First-principles data

WC-type VN by r²SCAN (remark: doubtful) → DOS within ~0.2 eV of E_F 0.119 states/eV per atom
SrSnGe (P-6m2) by PBE → DOS within ~0.2 eV of E_F 0.449 states/eV per atom, mean magnitude of the group velocity on the Fermi surface 7.361 10⁵ m/s
α-Zr (P63/mmc) by PBEsol → DOS within ~0.2 eV of E_F 1.010 states/eV per atom, mean magnitude of the group velocity on the Fermi surface 3.394 10⁵ m/s, VRH shear modulus G 32.05 GPa, Young's modulus (Voigt–Reuss–Hill average) 86.78 GPa, elastic stiffness c11 145.6 GPa, elastic stiffness c12 70.26 GPa; vs experiment: shear modulus 36.4 GPa (single crystal, Hill average of measured single-crystal constants), Young's modulus 94 GPa (commercially pure), C11 143 GPa (hcp, single crystal), C12 72.8 GPa (hcp, single crystal, 298 K)
TaVN2 (#44) by PBE (remark: doubtful) → DOS within ~0.2 eV of E_F 0.092 states/eV per atom
L12 SnPt3 by PBE → DOS within ~0.2 eV of E_F 0.297 states/eV per atom, mean magnitude of the group velocity on the Fermi surface 3.094 10⁵ m/s
NbSiAs (#129), -3.6% biaxial (001) strain at constant perpendicular cell length by PBEsol → DOS within ~0.2 eV of E_F 0.180 states/eV per atom, direction-averaged Drude plasma frequency 2.412 eV, intraband plasma frequency ω_p (E ∥ ab) 2.484 eV, c-axis unscreened plasma energy 2.262 eV, direction-averaged ρλ 39.74 10⁻¹⁶ Ω m², in-plane ρ_0 × λ (⊥ c) 36.39 10⁻¹⁶ Ω m²
BP (P-6m2) by WC → DOS within ~0.2 eV of E_F 0.302 states/eV per atom, mean magnitude of the group velocity on the Fermi surface 14.30 10⁵ m/s
SiRuGe (#129) by PBEsol → DOS within ~0.2 eV of E_F 0.281 states/eV per atom, VRH shear modulus G 83.65 GPa, Young's modulus (Voigt–Reuss–Hill average) 214.7 GPa, elastic stiffness c11 265.6 GPa, elastic stiffness c12 127.2 GPa, elastic stiffness c13 86.14 GPa